Calculated properties

According to r²SCAN+rVV10, monoclinic manganese trifluoride (MnF3) (C2/c) has a highest magnetic moment on any atom of 3.31 Bohr magnetons, a saturation magnetic polarisation J_s of 0.94 T, a magnitude of the spin polarization at the Fermi level of 100 % and a min(E_non-FM) − E_FM of 21 meV per magnetic atom. Experiment gives it an ordered moment of 4 μB (monoclinic, for Mn, 4.2 K).

At the r²SCAN+rVV10 level, M-niobium(V) oxide (I4/mmm) shows a mean atomic volume of 14.1 A^3/atom. When it is measured, the volume is 14.29 Å³/atom (diffraction).

At the r2SCAN meta-GGA level, orthorhombic Hf3Ni2Ir3B2 (Pbam) shows a formation energy per atom of -0.72 eV per atom.

At the r2SCAN meta-GGA level, HfTa2O6 (P42/mnm) shows a formation energy per atom of -3.09 eV per atom.

According to r²SCAN+rVV10, antifluorite sodium selenide (element: Na) has a binding energy E_b of the least strongly bound sodium atom of 3.33 eV, a deintercalation potential of the least strongly bound Na atom of 3.33 V, a volume occupied by the most loosely bound sodium atom of 0.8 Å3 and a M_tot(cell with one Na atom removed) − M_tot(pristine cell) of 1 Bohr magnetons.

At the GGA-PBE level, orthorhombic Gd2MnC2Br (Amm2) shows a crystal density of 7.08 g/cm^3, an energy above the convex hull of competing phases of 64 meV/atom, a cohesive energy of the solid of 5.37 eV per atom and a DOS at the Fermi level of 0.40 per eV per atom.

At the r2SCAN meta-GGA level, hexagonal TaCrP (P-62m) shows a shear modulus of 125.9 GPa and an elastic modulus of 316 GPa.

At the GGA-PBE level, orthorhombic Cs2SnTe3 (Cmcm) shows a magnetization M of 0.00 Bohr magnetons per atom.